Computed values

alpha-BaZn2As2 (Pnma), on the r2SCAN structure by an optimally tuned hybrid with spin-orbit coupling => computed direct band gap 0.74 eV
B2CsNbO6 (Pmn2_1), r²SCAN-relaxed geometry by HSE => computed direct band gap 5.08 eV
Cs2Ba3(P2O7)2 (P212121) by r2SCAN+D4 => ΔEf -2.88 eV per atom
wurtz-stannite CdGeLi2S4 by BEEF-vdW => ΔEf -0.91 eV per atom
NaVSi2O6 (C2/c) by PBE0 => G_iso 70.5 GPa, E_iso 177 GPa, aggregate Poisson's ratio 0.257, elastic constant C11 223 GPa, elastic constant C12 89.2 GPa, elastic constant C13 55.1 GPa
α-cadmium arsenide (I4_1/acd) by AM05 => a 12.634 angstrom, length of lattice vector c 25.486 angstrom [experiment: a = 12.67, c = 25.48 Å (α, body-centered tetragonal, single crystal, X-ray Weissenberg photographs)]
Be3Mn4O12SSi3 (P-43n) by r2SCAN+D4 => computed direct band gap 3.46 eV
YbB6 (Pm-3m) by PBE+D3 => longitudinal wave velocity vl 6.86 km s⁻¹, speed of sound (shear) 3.81 km s⁻¹, Debye temperature θD 535 K [experiment: Debye temperature 763 K]
MnPt (P4/mmm) by vdW-DF3-opt2 => mean atomic volume 14.3 Å³ per atom [experiment: volume 14.66 Å³/atom (diffraction)]
Al5Co2 (P6_3/mmc) by LAK => longitudinal wave velocity vl 7.64 km s⁻¹, speed of sound (shear) 4.57 km s⁻¹, Debye temperature θD 628 K [experiment: Debye temperature 601 K (single crystal, calorimetric, relaxation calorimetry)]
Fe2TiO4 (Imma) by GGA-PBE => site-resolved spin magnetic moment of Fe 3.20 μ_B [experiment: Fe2TiO4 (phase not stated): ordered moment 4.2 μB (for Fe, 4.2 K)]
ClO8Pb2Se2V (P2_1), r²SCAN-relaxed geometry by PBE0 => computed direct band gap 3.36 eV